At the r2SCAN+D3(BJ) level, 2H-NbS2 shows a lattice constant a of 3.333 Å, a lattice constant c of 11.95 Å, a density of 4.535 g/cm³, a mean distance to the nearest neighbour of 2.472 Å, a shortest distance from Nb to its first shell of neighbours of 2.472 Å and a longest distance from Nb to its first shell of neighbours of 2.472 Å. Measurements on NbS2 (P63/mmc) find a = 3.33, c = 11.95 Å (X-ray diffraction) and a density of 4.41 g/cm³ (hexagonal).
According to HSE, tetragonal barium indium oxide Ba3In2O6 (space group I4/mmm) has a theoretical smallest direct gap of 2.834 eV.
At the GGA-PBEsol level, monoclinic Pb5SnS2Te4 (space group Pm) (-3.6% biaxial strain in the (100) plane) shows a volume of 29.3 Å³ per atom.
According to r2SCAN+SOC, Ti2MoSn (space group Cmcm) has a volume of 17.1 Å³ per atom.
At the r²SCAN level, SrMgC2O6 (space group R-3) shows a lattice constant a of 4.912 Å, a lattice constant c of 16.45 Å, a density of 3.361 g/cm³, a mean distance to the nearest neighbour of 1.491 Å, a shortest distance from Sr to its first shell of neighbours of 2.556 Å and a longest distance from Sr to its first shell of neighbours of 2.556 Å.
According to r²SCAN, Nb3Sb (space group Pm-3n) (at 8 GPa) has a lattice constant a of 5.207 Å, a density of 9.420 g/cm³, a mean distance to the nearest neighbour of 2.680 Å, a shortest distance from Nb to its first shell of neighbours of 2.604 Å, a longest distance from Nb to its first shell of neighbours of 3.189 Å and a change in volume of -3.970 %. Experimentally, Nb3Sb (β-W, Pm-3n) at ambient pressure has a = 5.264 Å and a density of 9.126 g/cm³.
According to vdW-DF3-opt1, trigonal Al3N2P (space group P31m) (remark: doubtful: it includes the strain energy of another functional's geometry) has a formation energy of -1.06 eV per atom.
According to PET-OMat-S (machine-learned potential), KNaCuAs (space group Ama2) has a volume of 25.1 Å³ per atom.
At the GGA-PBEsol level, Cd2Mg3ZnTe6 (space group P1) shows a bulk modulus of 40 GPa.
At the GGA-PBEsol level, rhombohedral calcium lanthanum zirconium oxide CaLa2ZrO6 (space group R-3) shows a volume of 14.6 Å³ per atom.
According to optB88-vdW, rhombohedral HfNCl (space group R-3m) (remark: doubtful: it relaxed to a cell whose proportions differ from the given one's by over 8%) has a volume of 16.9 Å³ per atom.
According to GGA-PBEsol, Ga4N2AsSb (space group P3m1) (remark: without LO-TO splitting) has a highest zone-center phonon of 670 cm⁻¹.
According to WC, cubic titanium nitride Ti4N (space group Pm-3m) has a formation energy of -0.84 eV per atom.
According to RPA@r2SCAN, rhombohedral MgInGaHfO6 (space group R3) has an energy of mixing from MgGa2HfO6 and MgIn2HfO6 in the R3 structure of 17.25 meV/atom.
According to HSE, trigonal indium cadmium vanadium bromide InCdVBr6 (space group P312) has a formation energy of -1.09 eV per atom.
According to revPBE0, trigonal thallium zinc rhodium iodide TlZnRhI6 (space group P312) has a lowest optical phonon at the zone centre (negative if imaginary) of 11.36 cm⁻¹.